| Crystal | Space group | System | Functional | Calculated E_g^dir [eV] | measured |
|---|---|---|---|---|---|
| B3 titanium carbide | - | - | HSE06 | 1.099 | - |
| Ge1 Se2 Sn1 | P21/m, no. 11 | - | HSE06@PBE | 1.240 | - |
| Sc2CS | P3m1 | - | HSE06 | 2.138 | - |
| ScAlN2 | Cm | (010) surface, 15.4 Å film | rev-vdW-DF2 | 1.879 | - |
| rock-salt PbS | Fm-3m | (001) surface, 8.8 Å film | HSE06 | 1.437 | bulk PbS (rocksalt, Fm-3m): smallest direct gap 0.41 eV (300 K, direct) |
| Ge3N4 | - | (0001) film, about 8 Å thick, with As for the outermost N | HSE06@PBE | 2.048 | - |
| rutile TiO2 | P42/mnm | (001) surface, 4.5 Å film | HSEsol | 2.980 | bulk TiO2 (rutile, P42/mnm): smallest direct gap 3.2 eV |
| alpha-quartz GeO2 | P3221 | - | PBEsol | 3.452 | band gap 6.6 eV (hexagonal, quartz type) |
| (11-20) Br3 Cl3 Cs1 K1 Pt1 surface | R3m, no. 160 | film thickness 15.0 Å | HSEsol | 2.762 | - |
| In2 S1 Se1 | P3m1, no. 156 | 2D sheet, N = 3 layers | GLLB-SC | 1.795 | - |
| (100) Ca4 O1 P1 Sb1 surface | I4mm, no. 107 | film thickness 9.1 Å | HSE06@PBE | 0.713 | - |
| Mo1 Te4 W1 | C2/m, no. 12 | 2D sheet, N = 3 layers | HSE06@PBE | 1.347 | - |
| (11-20) Pb2 S1 Se1 surface | R-3m, no. 166 | film thickness 8.5 Å | revPBE | 1.270 | bulk PbS0.5Se0.5 (alloy, Fm-3m): band gap 0.33 eV (300 K) |
| W2SeTe3 | C2/m | sheet, 1 layer | HSE06@PBE | 1.730 | - |
| RbInTe2 | - | (101) film, about 8 Å thick, with Au for the outermost Rb | HSEsol | 2.031 | - |
| MgO (magnesium oxide) | - | (10-10)-cut slab, thickness of about 12 Å, with substitution of the outermost Mg by Zn | HSE06+D4 | 4.154 | - |